First-principles data

Formula; Symmetry; System; Functional; Remark; Result; experiment
ZnBeSi2P4; I-4; conduction electrons; r²SCAN + SOC; -; "Seebeck coefficient (1e+18 cm⁻³ doping, 300 K) -509 μV/K; Seebeck coefficient (1e+19 cm⁻³ doping, 300 K) -313 μV/K; Seebeck coefficient (1e+20 cm⁻³ doping, 300 K) -134 μV/K; Seebeck coefficient (1e+21 cm⁻³ doping, 300 K) -37 μV/K"; -
RbFeSe2; C2/c; -; r²SCAN+rVV10; -; "rms vibrational amplitude of rubidium along a single axis at T = 298 K 0.158 Å; rms vibrational amplitude of iron along a single axis at T = 298 K 0.124 Å; rms vibrational amplitude of selenium along a single axis at T = 298 K 0.140 Å"; -
GaInMgSe4; I-4; evaluated at temperature T = 300 K; r²SCAN+rVV10; -; "force from third-order IFCs as % of that from second-order IFCs at classical thermal displacements 19; percent of heat-carrying phonon scattering due to four-phonon processes 9; percentage of lattice thermal conductivity from wave-like tunnelling 1"; -
LiClO4·3H2O; P6_3mc; -; r2SCAN; -; "ordinary index of refraction n_o (E ⊥ c) 1.522; n (E ∥ c) 1.474"; refractive index 1.482 (powder, at 589 nm, in the basal plane, grain immersion in white light), refractive index 1.4384 (hexagonal, single crystal, at 589 nm, along c, 298 K)
TiCrSbO6; P4_2nm; -; r²SCAN+U; -; "Cr c-axis RMS displacement at 298 K 0.049 Å; Cr RMS displacement ⊥ c at 298 K 0.055 Å; Ti c-axis RMS displacement at 298 K 0.053 Å; Ti RMS displacement ⊥ c at 298 K 0.062 Å; Sb c-axis RMS displacement at 298 K 0.046 Å; Sb RMS displacement ⊥ c at 298 K 0.052 Å"; -
RuNb7; I4/mmm; -; r2SCAN; -; "ħω_p 6.6 eV; r.m.s. band velocity at the Fermi level 0.59 ×10⁶ m/s; total density of states at E_F (spin up + spin down) 0.81 per eV per atom; λ_e-ph 0.50; electron–phonon transport coupling constant λ_tr 0.49; phonon energy at which the cumulative transport electron-phonon coupling reaches half its total 20 meV"; -
Ba3SrNb2O9; P63/m; -; r2SCAN; -; "rms vibrational amplitude of barium along a single axis at T = 298 K 0.113 Å; rms vibrational amplitude of strontium along a single axis at T = 298 K 0.084 Å; rms vibrational amplitude of niobium along a single axis at T = 298 K 0.084 Å; rms vibrational amplitude of oxygen along a single axis at T = 298 K 0.130 Å"; -
DyNbO4; C2/c; -; r2SCAN; -; "hole Fröhlich parameter α_h 3.80; polaron binding energy for holes 269 meV; averaged LO-phonon energy E_LO 67 meV"; -
Ba2HfTiN4; P4mm; -; r2SCAN; -; "electron Fröhlich parameter α_e 1.30; polaron binding energy for electrons 67 meV; electron polaron effective mass 0.54 m_0; averaged LO-phonon energy E_LO 53 meV"; -
In2HfO5; Pnma; -; r2SCAN; -; "centroid of the In-projected phonon DOS 151 cm^-1; centroid of the Hf-projected phonon DOS 174 cm^-1; centroid of the O-projected phonon DOS 422 cm^-1"; -
palladium metaarsenate; P-31m; evaluated at temperature T = 300 K; r2SCAN; -; "lattice thermal conductivity (k_L) 21 W/mK; κ_L (isotopically pure) 21 W/mK; phonon thermal conductivity κ_ph in grains of size 100 nm 12 W/mK; lattice contribution to the thermal diffusivity 7.8 mm²/s; volumetric specific heat at constant volume 2.72 MJ/(m³ K); heat-capacity-weighted anharmonic phonon linewidth as a percentage of frequency 0.79"; -
Ga2Sr3N4; Pnna; evaluated at temperature T = 300 K; r2SCAN; -; "a-axis phonon thermal conductivity κ_ph 2.6 W/mK; lattice contribution to the b-axis thermal conductivity 3.1 W/mK; c-axis phonon thermal conductivity k_ph 2.2 W/mK"; -
Y4Si2O7S3; I4_1/amd; conduction electrons; HSE06; -; "Seebeck coefficient (1e+18 cm⁻³ doping, 900 K) -644 μV/K; Seebeck coefficient (1e+19 cm⁻³ doping, 900 K) -446 μV/K; Seebeck coefficient (1e+20 cm⁻³ doping, 900 K) -247 μV/K; Seebeck coefficient (1e+21 cm⁻³ doping, 900 K) -49 μV/K"; -
SbTe; P-3m1; -; r²SCAN+rVV10; without LO-TO splitting; highest optical phonon frequency at Γ 179 cm^-1; -
AlTa2C MAX phase; P6_3/mmc; evaluated at temperature T = 600 K; r2SCAN; -; "median group velocity v_g of the heat carriers in the most thermally resistive direction 2.1 km s⁻¹; median lifetime of phonons carrying heat along the worst-conducting direction 23 ps"; -
LaMo3B4O12; R32; evaluated at temperature T = 300 K; r²SCAN+U; -; "50% quantile of the κ_L-weighted phonon frequency distribution for a 100 nm grain size 89 cm^-1; 90% quantile of the κ_L-weighted phonon frequency distribution for a 100 nm grain size 204 cm^-1"; -